Computed values

| formula | space group | case | functional | theoretical bandgap energy [eV] | observed |
|---|---|---|---|---|---|
| Pt2In3 | P-3m1, #164 | uniaxial strain ε = -3% along [0001] | optB86b-vdW | 0.00 | - |
| PuRu3C | Pm-3m | - | HSE06 | 0.00 | - |
| C7H7N5O2S | P-1, #2 | under 1.5 GPa pressure | HSE06+D3(BJ) | 4.71 | - |
| Sn3SeTe2 | P-3m1, #164 | - | M08-SO | 1.83 | - |
| C8O4Se2 | Pnnm, #58 | under 0.5 GPa pressure | HSE06+D3 | 2.15 | - |
| ordered SnS0.75Se0.25 | Pmm2, #25 | lattice fixed to that of Pb4S3Se | HSE06 | 1.17 | SnS0.75Se0.25 (alloy, orthorhombic, Pnma): smallest direct gap = 1.2 eV (film, UV-Vis transmission) |
| Cu3AsSe4 | P-43m, #215 | - | PBEsol+D3(BJ) | 0.00 | Cu3AsSe4 (I-42m): band gap = 0.88 eV (298 K) |
| γ-Ge3N4 | Fd-3m | -2.4% biaxial strain in the (110) plane | r2SCAN50 | 6.14 | - |
| Sc5Si4 | C2/m | - | HSE06 | 0.00 | - |
| CaHF | P-43m, #215 | - | DSH | 6.61 | - |
| ZnGeO3 ilmenite | - | +3% shear, axes [1-100] and [0001] | PBEsol | 2.32 | - |
| SrPbGe2O6 | Fm-3m, #225 | uniaxial strain ε = -0.75% along [111] | SCAN0 | 2.40 | - |